First-principles data

r2SCAN+U gives Ni2InAlO5 [C2/m] a mean atomic volume of 10.6 Å^3/atom.
r2SCAN meta-GGA gives Sr₂Ca₂NiMnNb₂O₁₂ [Cc] an energy gain of the most stable altermagnetic configuration over the lowest non-altermagnetic one of -1.9 meV per magnetic atom.
a learned potential, at 300 K with vibrations, on a structure that the potential relaxed and DFT didn't gives the cesium tin telluride Cs₄SnTe₄ [I-42m] a MLIP atomic volume at 300 K with phonon contributions of 49.76 Å^3/atom.
r2SCAN meta-GGA predicts that KMnO2 [I-42d] has a theoretical band gap of 0.48 eV.
r2SCAN meta-GGA gives the (11-26) surface of Ca3As2 [R-3c] (remark: perhaps lowered by a distortion) a surface energy γ of 0.63 J m-2.
r2SCAN+U predicts that the strontium chromium technetium oxide Sr₂CrTcO₆ [R-3] has a mass per unit volume of 5.90 g cm⁻³, an energy above the convex hull of competing phases of -44 meV per atom and a total DOS at the Fermi energy of 0.29 per eV per atom.
r2SCAN meta-GGA gives the calcium zirconium oxide Ca₃ZrO₅ [Pnma] a mass per unit volume of 3.69 g cm⁻³, an energy above the convex hull of competing phases of 89 meV per atom and a cohesive energy per atom of 6.25 eV/atom.
r2SCAN+U+rVV10 gives the bismuth iron palladium oxide Bi₂FePdO₆ [P2₁/c] a magnetic moment of 0.00 Bohr magnetons per atom.
r2SCAN+rVV10 predicts that V₃Tc₃MnRu intermetallic [R-3m] has a maximum on-site magnetic moment of 3.20 Bohr magnetons, a saturation magnetization of 0.34 T, an absolute DOS spin polarization at E_F of 44 % and an energetic preference for ferromagnetism over the lowest-lying alternative ordering of 147.5 meV per magnetic atom.
r2SCAN meta-GGA predicts that the cesium cadmium vanadium selenide Cs₃Cd₂VSe₆ [C2/c] has a magnetic moment of 0.00 Bohr magnetons per atom.
r2SCAN meta-GGA predicts that BaAl₂O₃(TeO₃) [P2₁2₁2₁] has a mass per unit volume of 4.26 g cm⁻³, an energy above the convex hull of competing phases of 39 meV per atom and a cohesive energy per atom of 5.52 eV/atom.
r2SCAN+rVV10 predicts that Ge₃Se₄ [P2₁/m] has a formation energy from the elements of -0.21 eV/atom.
HSE06+D3 predicts that the potassium copper telluride K₁₃Cu₁₅Te₁₄ [P3] has a mean atomic volume of 26.5 Å^3/atom.
r2SCAN+U gives CuFeO₂ (cuprous ferrite) [I2₁3] a B_0 of 30 GPa. Measurements on CuFeO2 (R-3m) find a bulk modulus of 148 GPa (powder, high-pressure X-ray diffraction).
r2SCAN+rVV10 predicts that RuPSe [P2₁/c] has a mass per unit volume of 7.10 g cm⁻³ and a cohesive energy per atom of 5.02 eV/atom. As measured, it has a density of 7.14 g/cm³ (arsenopyrite type, 298 K, X-ray density).
PBEsol+DMFT at 600 K with a fixed double counting predicts that the cobalt molybdenum sulfide CoMo₂S₄ [C2/m] (double counting: fixed, kelvin: 600) has a proportion of states on the magnetic ions at the poorer edge of the DMFT band gap, defined as 0 if the gap is absent or set by a broad band of 0.00 %.
HSEsol predicts that Rb2PdCr2Te4 [Fmmm] has a magnetic moment of 0.00 Bohr magnetons per atom.
r2SCAN meta-GGA gives the yttrium copper oxide YCu₃O₆ [C2/c] a mean atomic volume of 11.4 Å^3/atom.
DFT (PBEsol) gives the yttrium indium nitride Y₄InN₅ [I4/m] a shear modulus μ of 108 GPa and a Young's modulus (Y) of 266 GPa.
r2SCAN+rVV10 predicts that the magnesium zirconium nitride MgZrN₂ [R-3m] has a formation energy from the elements of -1.66 eV/atom.
HSE06 hybrid DFT predicts that the barium magnesium manganese nitride BaMgMnN₂ [P4/nmm] has a theoretical band gap of 0.47 eV.
HSE06 hybrid DFT predicts that Ca₄GeSi₄O₁₄·5H₂O [P1] has a theoretical minimum direct band gap of 5.81 eV.
r2SCAN meta-GGA gives the calcium niobium tungsten oxide Ca₂Nb₃W₃O₁₈ [P-3m1] (remark: the magnetic order is undecided) a maximum on-site magnetic moment of 0.11 Bohr magnetons, a saturation magnetization of 0.03 T and an absolute DOS spin polarization at E_F of 68 %.
r2SCAN meta-GGA predicts that the titanium nickel germanide TiNi₅Ge [P-1] has a mass per unit volume of 8.62 g cm⁻³, an energy above the convex hull of competing phases of 57 meV per atom, a cohesive energy per atom of 4.88 eV/atom and a total DOS at the Fermi energy of 0.61 per eV per atom.